Simulation summary

wolframite-type ferrous tungstate by DFT-r2SCAN → a-axis lattice constant 4.692 angstrom, length of lattice vector b 5.690 angstrom, c-axis lattice parameter 4.953 angstrom, ∠(a, c) 89.56 degrees [observed: a = 4.725, b = 5.696, c = 4.95 Å (neutron powder diffraction, on the paper's own axes)]
ZrSeS (space group P3m1) by r2SCAN+D3 → enthalpy of formation -1.68 eV per atom
A15 AuZr<sub>3</sub> (space group #223) by DFT-r2SCAN → enthalpy of formation -0.37 eV per atom
InGdBa<sub>2</sub>Se<sub>5</sub> (space group #36) by LAK → volume 31.9 Å³/atom [observed: volume 29.57 Å³/atom (153 K, diffraction)]
α-gallium(III) fluoride by r2SCAN-L → volume 11.7 Å³/atom [observed: volume 11.77 Å³/atom (293 K, diffraction)]
Co3S4 (space group Fd-3m) by DFT (LDA) → enthalpy of formation -0.65 eV per atom [observed: formation enthalpy -358.99 kJ/mol, or -0.53152 eV/atom (298 K)]
cubic boron antimonide, single point on the r2SCAN geometry by HSE06 with spin-orbit coupling → calculated minimum vertical gap between the valence and conduction bands 3.14 eV
manganese(II) niobate (MnNb<sub>2</sub>O<sub>6</sub>) (space group #60) by revPBE → volume 12.2 Å³/atom [observed: volume 11.73 Å³/atom (diffraction)]